Computed values

Compound  Space group  System  Functional  Remark  Result  observed
AuAlOSe  R3m, no. 160  -  MACE-MPA-0 (machine-learned potential)  doubtful: it includes the strain energy of another functional's geometry  ΔE_f -1.14 eV atom⁻¹  -
Sn3C2Ge  Imm2  -  PBE+D3  -  ΔE_f 0.79 eV atom⁻¹  -
W3Ge2Si4  I4/mmm, no. 139  (001)-plane biaxial strain: +1.5%  PET-OMAD-S (machine-learned potential)  -  E_strain 8.489 meV/atom; mean in-plane stress (negative in compression) 6.375 GPa  -
HfTi2TaO8  Imm2, no. 44  -  HSE06  -  highest spin moment of any atom 0.759 μB  -
TaNbIr2  P4/mmm  +1.6% biaxial strain in the (001) plane  PBEsol  -  out-of-plane strain ε_⊥ for the (001) orientation -1.303 %  -
ordered NaCl0.75Br0.25  I4/mmm, no. 139  -  MACE-MPA-0+D3(BJ) (machine-learned potential)  without LO-TO splitting  highest-frequency Γ mode without LO–TO splitting 197 cm-1  -
Al2InGaO6  P-6m2, no. 187  -  PBEsol  -  ρ 5.099 g/cm³; average nearest-neighbor distance 1.975 angstrom; lattice parameter a 3.251 angstrom; length of lattice vector c 11.90 angstrom; avg. NN distance at the Al site (6 neighbors) 2.070 angstrom  -
W3GeSi5  Cm, no. 8  (001)-plane biaxial strain: +2.4%  PBEsol  -  DOS within ~0.2 eV of E_F 0.156 states/eV per atom; E_strain 23.82 meV/atom; mean in-plane stress (negative in compression) 11.17 GPa  -
TiMo3CN3  P3m1  +1.6% biaxial strain in the (0001) plane  PBEsol  -  DOS within ~0.2 eV of E_F 0.330 states/eV per atom; E_strain 11.02 meV/atom; mean in-plane stress (negative in compression) 11.01 GPa  -
Ag5CuGaSn  Pmm2, no. 25  +1.5% uniaxial deformation along [100]  revTPSS  -  DOS within ~0.2 eV of E_F 0.282 states/eV per atom  -
ordered GeS0.5Se0.5  P21/m, no. 11  -  GLLB-SC  -  effective mass of electrons 0.27 mₑ  -
orthorhombic tridymite (silicon dioxide)  C2221, no. 20  -  PBEsol  -  maximum first-shell O–neighbour separation r_max 1.621 angstrom  -
ScNbC2  R-3m, no. 166  (0001)-plane biaxial strain: +1%  MACE-MPA-0 (machine-learned potential)  -  E_strain 3.038 meV/atom; mean in-plane stress (negative in compression) 4.029 GPa  -
Pb2BiTaO6  Fm-3m  -  PBE  -  calculated direct gap E_g,dir 1.069 eV  -
TaMo  Pm-3m  -  PET-OMat-S (machine-learned potential)  without LO-TO splitting  highest-frequency Γ mode without LO–TO splitting 221 cm-1  -
wurtzite gallium(III) phosphide  P63mc, no. 186  -  PBE  -  mean atomic volume 20.9 Å^3/atom  GaP (F-43m): volume = 20.24 Å³/atom (diffraction)
ordered Mg0.5Zn0.5O  P3m1, no. 156  (0001)-plane biaxial strain: +0.8%  PET-OMat-S+D3(BJ) (machine-learned potential)  -  E_strain 0.831 meV/atom; mean in-plane stress (negative in compression) 1.384 GPa  -
Mn2Sb2Te5  P-3m1, no. 164  treated as non-magnetic  LDA  -  DOS within ~0.2 eV of E_F 1.008 states/eV per atom  -
GaAlInB5N8  Pm  -0.75% biaxial strain in the (001) plane  PET-OMAD-S (machine-learned potential)  -  mean atomic volume 8.2 Å^3/atom  -
zincblende aluminium phosphide  -  -  PBE  -  isotropic Poisson ratio (VRH) 0.259; empirically predicted hardness H_V 7.132 GPa; speed of sound (longitudinal, polycrystalline) 7.940 km s⁻¹; polycrystalline shear wave velocity 4.527 km s⁻¹; Θ_D (elastic) 544.0 K  microindentation hardness = 5.5 GPa, Debye temperature = 687 K (300 K)
B1 rubidium fluoride  -  -  MACE-MPA-0 (machine-learned potential)  -  speed of sound (longitudinal, polycrystalline) 3.294 km s⁻¹; polycrystalline shear wave velocity 1.859 km s⁻¹; Θ_D (elastic) 215.2 K  longitudinal speed of sound = 3.42 km/s (rock salt, polycrystal), transverse speed of sound = 1.82 km/s (rock salt, polycrystal), Debye temperature = 212 K (NaCl structure, 298 K, from elastic constants)
GaAlNAs  Pmc21, no. 26  -  PBEsol  -  DOS within ~0.4 eV of E_F 0.075 states/eV per atom; ΔE relative to the Pm configuration -9.061 meV/atom  -
HfSn3Se6S2  -  2D form, +1.5% in-plane biaxial strain  r²SCAN  -  effective mass of electrons 0.31 mₑ  -
ordered MgS0.8Se0.2  I-4m2, no. 119  -  r²SCAN  -  ρ 2.347 g/cm³; average nearest-neighbor distance 2.463 angstrom; lattice parameter a 4.041 angstrom; length of lattice vector c 28.49 angstrom; avg. NN distance at the Mg site (4 neighbors) 2.473 angstrom  -
AgTlI2  P4/mmm, no. 123  -  PBE  -  ρ 7.054 g/cm³; average nearest-neighbor distance 3.459 angstrom; lattice parameter a 4.009 angstrom; length of lattice vector c 8.292 angstrom; avg. NN distance at the Ag site (8 neighbors) 3.403 angstrom  -
ZnRuP2  R3m, no. 160  -  PET-MAD-S 1.6 (machine-learned potential)  -  bulk modulus 97 GPa  -
3R-molybdenum disulphide  -  under 6 GPa pressure  PET-MAD-S 1.6+D3(BJ) (machine-learned potential)  without LO-TO splitting  highest-frequency Γ mode without LO–TO splitting 454 cm-1  MoS2 (P63/mmc) at ambient pressure: highest zone-centre phonon = 470 cm⁻¹ (300 K, infrared reflectivity)
Al4SbAs2P  P-42m, no. 111  -  PBE  -  effective mass of electrons 0.17 mₑ  -
CuFeP2O7  C2, no. 5  -  PBEsol  -  highest spin moment of any atom 3.907 μB  -
MoGeSi  I4mm, no. 107  (110)-plane biaxial strain: +2.4%  PBEsol  -  calculated E_g 0.00 eV  -
Hf2V2Si3Ge  Pm, no. 6  +2.4% equibiaxial strain in (001), other strain components zero  r²SCAN  -  average nearest-neighbor distance 2.542 angstrom; minimum distance from V to its nearest neighbors 2.537 angstrom; maximum first-shell V–neighbour separation r_max 2.937 angstrom  -
bismuth telluride chloride  P63mc, no. 186  -  rVV10  without LO-TO splitting  highest-frequency Γ mode without LO–TO splitting 186 cm-1  -